Simulation summary

r²SCAN+rVV10 gives Ta2W2O11 (space group R-3m, rhombohedral) a depth of the self-trapped hole's level of 1.69 eV, a hole self-trapping energy of 0.64 eV and a depth of the level of a hole self-trapped on O of 1.69 eV.

DFT-r2SCAN predicts that Nb5Ga3B (space group P63/mcm, hexagonal) has an elongation of the equilibrium shape of 1.13, a flatness of the equilibrium shape of 1, a share of the equilibrium shape on its main form of face of 49 %, a mean surface energy of the equilibrium shape of 2.306 J/m², a formation energy of a 5 nm particle of -0.267 eV per atom and a sphericity of the equilibrium shape of 0.95.

rev-vdW-DF2 predicts that 1T-TaTe2 (space group P-3m1) has a volume of 26.8 Å³ per atom. Measurements on TaTe2 (C2/m) find a volume of 26.32 Å³/atom (diffraction).

r²SCAN+U gives NiAu2GeO4 (space group P2/m, monoclinic) a volume of 11.9 Å³ per atom.

DFT-r2SCAN predicts that ZnAlON (space group Pca21, orthorhombic) has a net moment of 0.00 μB per atom.

DFT-HSE06 predicts that SrSi2O5 (space group P-1, triclinic) has a calculated band gap of 6.74 eV.

DFT-HSE06 predicts that Ag5GeO4 (space group P21/c) has a calculated least direct gap of 1.87 eV.

r²SCAN+U+rVV10 gives silver aluminium oxide (space group P63/mmc, hexagonal) a bulk modulus of 180 GPa.

DFT-r2SCAN predicts that Sr8Al11MoO24Se2 (space group P1, triclinic) has a shear modulus of 29 GPa and a Young's modulus of 77 GPa.

DFT-r2SCAN predicts that Rb3GeS3 (space group C2/m) has a shear modulus of 12 GPa and a Young's modulus of 31 GPa.

DD-r²SCANH with spin-orbit coupling predicts that SrPb2O3 (space group Pnma, orthorhombic) has an excess of the least direct gap over the band gap by DD-r2SCANH of 0.37 eV.

DFT-r2SCAN gives Cu6Zn3Ga (space group P21/m, monoclinic) a volume of 12.3 Å³ per atom.

DFT-r2SCAN predicts that Fe3Pt4Ag (space group P4/mmm, tetragonal) has a shear modulus of 68 GPa and a Young's modulus of 183 GPa.

DFT-r2SCAN gives ScNiGa2 (space group Cmcm, orthorhombic) a shear modulus of 69 GPa and a Young's modulus of 174 GPa.

DFT-r2SCAN predicts that ScCd5 (space group Cmmm, orthorhombic) has a shear modulus of 26 GPa and a Young's modulus of 68 GPa.

r²SCAN+rVV10 gives ZrTiAs(114) surface (space group I4/mmm, tetragonal) a work function of 3.62 eV.

r²SCAN+rVV10 predicts that TiP2Se6 (space group R3, rhombohedral) has a calculated least direct gap of 1.41 eV.

DFT-r2SCAN gives nitrogen at an interstitial site in B1 cadmium(II) sulfide (remark: may include the filling of a band) a binding energy of one added N atom of -2.75 eV.

DFT-r2SCAN gives sulfur at an interstitial site in Zr3GeN2 (space group P63/mmc, hexagonal) (remark: with one Ge atom pushed out of its site, with the framework broken) a binding energy of one added S atom of -0.56 eV.

DFT-r2SCAN predicts that PrPt3B (space group P4mm, tetragonal) has an energy of formation of -0.94 eV per atom.

r²SCAN+rVV10 gives Ga2BiTe (space group P4/mmm, tetragonal) an energy of formation of -0.05 eV per atom.

DFT-r2SCAN predicts that diniobium trioxide (space group C2/c, monoclinic) has a shear modulus of 113 GPa and a Young's modulus of 292 GPa.

r²SCAN+rVV10 predicts that Ac3SnSe2 (space group C2/c, monoclinic) has an energy of the cheapest swap of two unlike atoms of 7.80 eV.

r²SCAN+rVV10 gives Sr2Ga2GeO7 melilite a net moment of 0.00 μB per atom.